Simulation summary

At the PBE level, Pb3MgSe4 (R-3m) shows a bulk elastic modulus of 50 GPa.

At the MACE-MPA-0+D3(BJ) (machine-learned potential) level, vacancy-ordered double perovskite PtCs₂I₆ shows a bulk elastic modulus of 11 GPa.

At the vdW-DF-cx level, Cs₃Cl₂Br (Immm, orthorhombic) shows a bulk elastic modulus of 14 GPa.

At the PBEsol level, CoW (P6̄m2, hexagonal) (in the WRu lattice) shows a bulk elastic modulus of 168 GPa.

According to PET-OMAD-S (machine-learned potential), Ga2AlSb2As (P3m1) has a bulk elastic modulus of 54 GPa.

According to PET-OMat-S (machine-learned potential), Ga₂InP₃ (I4̄m2, tetragonal) (in the InGa₂As₃ lattice) has a bulk elastic modulus of 35 GPa.

At the PET-MAD-S 1.6 (machine-learned potential) level, AsGa₂AlN₄ (Pm, monoclinic) shows a bulk elastic modulus of 150 GPa.

According to PET-OMAD-S (machine-learned potential), ZnSiSb₂ (I4̄2d, tetragonal) has a bulk elastic modulus of 52 GPa.

According to r2SCAN, AlB2-type ScB₂ has a bulk elastic modulus of 196 GPa. Measurements on it find a bulk modulus of 196 GPa (powder, high-pressure X-ray diffraction).

According to MACE-MPA-0 (machine-learned potential), SnHf₂SiO₈ (Immm, orthorhombic) has a bulk elastic modulus of 203 GPa.

According to MEAM (force field), Pd4Ni3 (R-3m) has a bulk elastic modulus of 189 GPa.

At the LDA level, B1 LaAs shows a bulk elastic modulus of 77 GPa. In the lab, LaAs (Fm-3m) shows a bulk modulus of 92 GPa.

At the PET-OMAD-S (machine-learned potential) level, Al₃SbAs₂ (P3m1, trigonal) shows a bulk elastic modulus of 61 GPa.

According to PBE, InY6Li (P-6m2) (on the lattice of CaY6Li) has a bulk elastic modulus of 28 GPa.

At the PBE+D3(BJ) level, NbS₂ (P3̄m1, trigonal) shows a bulk elastic modulus of 53 GPa. When NbS2 (phase not stated) is measured, the bulk modulus is 57 GPa.

At the SevenNet-0 (machine-learned potential) level, YSc6InN8 (C2/m) shows a bulk elastic modulus of 194 GPa.

According to LDA, alpha-GeTe (R3m, rhombohedral) has a bulk elastic modulus of 47 GPa. In experiments on GeTe (R3m), the bulk modulus is 49.9 GPa.

According to SevenNet-0 (machine-learned potential), TiSr₂N₂F₂ (I4/mmm, tetragonal) has a bulk elastic modulus of 87 GPa.

According to MACE-MPA-0 (machine-learned potential), Pt₅CoGeSi₅ (Pm, monoclinic) has a bulk elastic modulus of 191 GPa.

At the PET-OMat-S (machine-learned potential) level, MnCd2ZnO4 (P3m1) shows a bulk elastic modulus of 100 GPa.

At the LDA level, wurtzite GaN (P6₃mc, hexagonal) (in the AlN lattice) shows a bulk elastic modulus of 301 GPa. In experiments on unstrained GaN (wurtzite, P63mc), the bulk modulus is 210 GPa (300 K, adiabatic, from the measured elastic constants).

According to SevenNet-l3i5 (machine-learned potential), Sn₂Si₃Ge₅ (I4̄m2, tetragonal) has a bulk elastic modulus of 66 GPa.

According to rigid-ion Morse (force field), Ba3Zr2SnO9 (P4/mmm) has a bulk elastic modulus of 172 GPa.

According to SevenNet-0 (machine-learned potential), MnTiZr (Imma, orthorhombic) (remark: doubtful: it relaxed to a cell whose proportions differ from the given one's by over 8%) has a bulk elastic modulus of 150 GPa.

According to PET-OMAD-S (machine-learned potential), AgLi₂Ge (Fm3̄m, cubic) has a bulk elastic modulus of 52 GPa.

At the r2SCAN level, Ge₇Sn (Pmn2₁, orthorhombic) shows a bulk elastic modulus of 64 GPa.

According to PET-OMat-S (machine-learned potential), Bi₃As (Cm, monoclinic) has a bulk elastic modulus of 38 GPa.

According to rigid-ion Morse (force field), Mg₄GeSiO₈ (P3m1, trigonal) has a bulk elastic modulus of 110 GPa.

At the r2SCAN level, trigonal Se (remark: doubtful: it relaxed to a cell whose proportions differ from the given one's by over 8%) shows a bulk elastic modulus of 14 GPa. Measurements on Se (P3221) find a bulk modulus of 8.3 GPa (298 K).

At the MACE-MPA-0 (machine-learned potential) level, CuNi₅Se₆ (R3̄, rhombohedral) shows a bulk elastic modulus of 105 GPa.

At the SevenNet-l3i5+D3(BJ) (machine-learned potential) level, half-Heusler NiYSb shows a bulk elastic modulus of 109 GPa.

According to PET-OMAD-S+D3(BJ) (machine-learned potential), LiRbS (P6₃/mmc, hexagonal) has a bulk elastic modulus of 30 GPa.